DFT results

At the HSE06 level, ZrFe4Au (F-43m, #216) shows a frequency of the lowest Γ-point optical mode (negative values denote imaginary frequencies) of 102.4 cm-1. According to r2SCAN, AlB2P3 (P3m1, #156) (pressure: 7.5 GPa) has a near-Fermi-level density of states (DOS, window half-width ≈ 0.4 eV) of 0.072 states/eV per atom. According to WC, BaCN2 (R-3m) (+1% biaxial strain in the (0001) plane, other dimensions held) has a calculated band-gap energy of 2.9 eV. According to PBEsol, CaAl2O4 (P2_1/m, #11) (-2.4% [100] uniaxial strain) has a V/N of 10 Å³/atom. As measured, unstrained CaAl2O4 (P21/c) has a volume of 12.73 Å³/atom (diffraction). According to LDA, fcc Ir (Fm-3m) (-0.75% uniaxial strain along [111]) has a near-Fermi-level density of states (DOS, window half-width ≈ 0.2 eV) of 0.904 states/eV per atom, a Fermi velocity averaged over the Fermi surface of 7.988 10⁵ m/s, a Drude ħω_p (rms average over x, y and z) of 10.82 eV, an intraband plasma energy for polarisation parallel to the basal plane of 10.83 eV, a Drude ħω_p (c-axis component) of 10.78 eV and a mean ρ0 × λ over crystal directions of 3.674 10⁻¹⁶ Ω m². When Ir (Fm-3m) is measured, the product of resistivity and mean free path is 3.8 10⁻¹⁶ Ω m² (film, 295 K, by Fuchs' model, Fuchs-Sondheimer fit of resistivity against thickness). According to r2SCAN, Nb5Hf (C2/m, #12) (-1% [100] uniaxial strain) has a frequency of the lowest Γ-point optical mode (negative values denote imaginary frequencies) of 89.09 cm-1. At the PET-MAD-S 1.6 (machine-learned potential) level, Au2CuVTe4 (P-42m, #111) shows a modulus of rigidity (Hill average) of 15.83 GPa, a polycrystalline Young's modulus (Hill) of 41.32 GPa, an elastic stiffness c11 of 59.98 GPa, an elastic stiffness c12 of 26.82 GPa, an elastic stiffness c13 of 22.87 GPa and an elastic stiffness c33 of 53.89 GPa. At the r2SCAN level, MgV2O6 (C2/m, #12) (under biaxial strain of -1.6% in the (001) plane) (remark: doubtful: this method may have relaxed the cell to another structure than the given one) shows a maximum distance from O to its first-shell neighbors of 2.346 Å and an out-of-plane strain ε⊥ for the (001) orientation of 1.707 %.